Calculated properties

## Au1 Mg1 Sr2 (space group Amm2)
r2SCAN results
volume per atom: 33.7 Å³/atom

## Bi1 Li1 Pu1 (space group P6_3/mmc)
r2SCAN results
volume per atom: 25.2 Å³/atom

## Au1 Cr1 O2 (space group R-3m)
r²SCAN+U results
volume per atom: 12.1 Å³/atom

## Al1 Cu1 F6 Fr1 (space group Imma)
r2SCAN results
volume per atom: 14.6 Å³/atom

## Cs2BaNp2S7 (space group I4/mmm)
r²SCAN+rVV10 results
volume per atom: 30.8 Å³/atom

## TlAg3S2 (space group Pbcn)
r2SCAN results
volume per atom: 21.7 Å³/atom
expt.: volume = 21.01 Å³/atom (diffraction)

## Ag1 S3 Sr1 Y1 (space group Cmcm)
r2SCAN results
volume per atom: 23.1 Å³/atom

## Ag1 C1 Y2 (space group R-3m)
r2SCAN results
volume per atom: 21.2 Å³/atom

## S3 Sb1 Y4 (space group Cmmm)
r2SCAN results
volume per atom: 23.3 Å³/atom

## Ge1 Mg3 N1 (space group Pm-3m)
r2SCAN results
volume per atom: 15.2 Å³/atom

## Nb (niobium) (space group Fddd)
r2SCAN results
volume per atom: 18.4 Å³/atom
expt.: Nb (Im-3m): volume = 18.07 Å³/atom (diffraction)

## Mg1 S6 Ti3 (space group P-3m1)
r²SCAN+rVV10 results
volume per atom: 18.4 Å³/atom

## Ag5 Ca3 Ga6 (space group Immm)
r2SCAN results
volume per atom: 20.1 Å³/atom

## ZrTi3Au4 (space group P4mm)
r2SCAN results
volume per atom: 17.6 Å³/atom

## Ga1 Nb1 Sc1 (space group P4/nmm)
r2SCAN results
volume per atom: 19.4 Å³/atom

## Al2 Au1 La1 Pd1 (space group P4/nmm)
r2SCAN results
volume per atom: 20.4 Å³/atom

## Ac1 Cl6 K2 Na1 (space group P2_1/c)
r²SCAN+rVV10 results
volume per atom: 30.0 Å³/atom

## As1 B2 Mo5 (space group I4/mcm)
r2SCAN results
volume per atom: 12.8 Å³/atom

## Cu1 La1 Ni1 Zn1 (space group R3m)
r2SCAN results
volume per atom: 18.6 Å³/atom

## C11H9F2N3O (space group P-1)
r²SCAN+rVV10 results
volume per atom: 9.6 Å³/atom

## Ga1 Sb2 Sc6 (space group P-62m)
r2SCAN results
volume per atom: 22.9 Å³/atom

## Ag1 La3 N1 (space group Pnma)
r²SCAN+rVV10 results
volume per atom: 25.8 Å³/atom

## Ag1 Sr1 Y1 (space group I4mm)
r2SCAN results
volume per atom: 32.0 Å³/atom

## La1 P1 Rh1 (space group P6_3/mmc)
r2SCAN results
volume per atom: 20.7 Å³/atom

## C1 Ga1 Hf2 (space group R3m)
r2SCAN results
volume per atom: 16.3 Å³/atom

## Ag1 La2 Pd4 Sn3 (space group P-4m2)
r2SCAN results
volume per atom: 22.4 Å³/atom

## Ag4 La3 Mg1 (space group P4/mmm)
r2SCAN results
volume per atom: 25.6 Å³/atom

## La2 Sn1 Zn1 (space group Fm-3m)
r2SCAN results
volume per atom: 28.9 Å³/atom

## Cl6 Rb4 Sr1 (space group R-3c)
r²SCAN+rVV10 results
volume per atom: 33.0 Å³/atom

## ZnMn2O4 (space group Fddd)
r²SCAN+U results
volume per atom: 10.8 Å³/atom
expt.: ZnMn2O4 (I41/amd): volume = 10.80 Å³/atom (diffraction)

## ScCo2P2 (space group P-3m1)
r2SCAN results
volume per atom: 13.9 Å³/atom

## F6 K3 Zn1 (space group P-1)
r2SCAN results
volume per atom: 16.2 Å³/atom